strontium silver arsenide (SrAgAs) in P6_3/mmc, (11-20)-oriented surface, 8.9 Å film by PBE → ionization potential 3.66 eV
delta-gallium selenide, atomically thin sheet, 2 layers by LDA → ionization potential 5.55 eV [measured: GaSe (P-6m2): ionisation energy = 5.4 eV (ultraviolet photoemission in ultrahigh vacuum)]
(110) CaSrSbI surface in P4/mmm, 13.2 Å film by HSE06+D4 → ionization potential 3.84 eV
ordered ZrSe1.5S0.5 in Cm, atomically thin sheet, 1 layer by HSE06 (remark: doubtful) → ionization potential 6.17 eV